Calculated properties

formula	method	cell volume per atom [Å^3/atom]	measured
monoclinic gallium sesquiselenide	DFT-PBEsol	24	volume 24.56 Å³/atom (diffraction)